Q: What does DFT-PBEsol give for GdInO3 [P3m1] (1 + 1 superlattice)?
A: The effective mass of electrons is 0.27 m0.

Q: What does DFT-PBEsol give for L10 VIr [P4/mmm]?
A: The volume per atom is 13 Å³/atom.
Experiment gives it a volume of 14.00 Å³/atom (diffraction).

Task: estimate the PBEsol+DMFT result for HfTiRhAu3 [P4mm] (1 + 1 superlattice).
Answer: calculated VBM–CBM gap 0.0 eV

Q: What does DFT (r2SCAN) give for HfMn2Co2Zn [P-4m2] (2 + 2 superlattice) (remark: doubtful)?
A: The formation enthalpy is -0.1 eV per atom.

Task: estimate the MACE-MPA-0 (machine-learned potential) result for LaRhPdBiAs [P4/nmm].
Answer: formation enthalpy -0.8 eV per atom

Task: estimate the DFT (r2SCAN) result for Pt2In3Ga [Pn-3m] (remark: doubtful).
Answer: near-Fermi-level density of states (DOS, window half-width ≈ 0.4 eV) 0.332 states/eV per atom

Q: What does DFT-PBEsol give for CsCl-type RuSi [Pm-3m]?
A: The formation enthalpy is -0.7 eV per atom.
Experiment gives RuSi (phase not stated) a formation enthalpy of -67 kJ/mol, or -0.347 eV/atom (298 K).

Q: What does DFT-PBEsol give for ZnCN2 [R-3m]?
A: The extinction coefficient κ (λ = 193 nm) is 1.315 and the long-wavelength refractive index n_∞ averaged over polarisation directions is 2.230.